DFT results

[r2SCAN] ordered Ge₀.₇₅Si₀.₂₅ (P4̄m2), (001) biaxial strain, ε = +1.5%: cell volume per atom = 22 Å³/atom
[PBEsol] VWSi (F4̄3m): density of states N(E) averaged over approximately EF ± 0.2 eV = 0.841 states/eV per atom, Fermi velocity averaged over the Fermi surface = 3.080 10⁵ m/s, electron spin polarization in an energy window around EF = -3.93 %, largest atomic spin magnetic moment = 0.948 Bohr magnetons
[PBEsol] rock-salt TiN, +2.4% axial strain in the [111] direction: cell volume per atom = 9 Å³/atom [expt.: unstrained TiN (Fm-3m): volume 9.51 Å³/atom (diffraction)]
[PBEsol] ordered Sc₀.₂₅In₀.₇₅N (P3m1): crystallographic density Dx = 6.142 g/cm3, average nearest-neighbor distance = 2.126 Å, unit cell dimension a = 3.528 Å, unit-cell edge length c = 11.17 Å, average In-site bond length (4 nearest neighbors) = 2.153 Å
[PBEsol] LaNi₂Si₂ (I4/mmm): basal-plane resistivity due to electron-phonon scattering at 300 K = 32.45 micro-ohm cm, ρc (phonon-limited, 300 K) = 18.19 micro-ohm cm, EPC constant λ = 0.457, average distance an electron travels between collisions at 300 K = 5.390 nm
[mBJ] ZnSiN₂ (P3m1), (0001) biaxial strain, ε = +2%: orientationally averaged effective hole mass (harmonic average) = 0.825 m₀
[PBEsol] Pt (Fm-3m), -2.4% uniaxial strain along [110], other dimensions held: bulk resistivity at room temperature = 7 micro-ohm cm [expt.: unstrained Pt (Fm-3m): resistivity 10.5 μΩ cm (bulk)]
[r2SCAN] rock-salt CaSe (remark: without LO-TO splitting): highest-frequency Γ mode without LO–TO splitting = 187 cm^-1 [expt.: highest zone-centre phonon 168 cm⁻¹ (single crystal, infrared reflection)]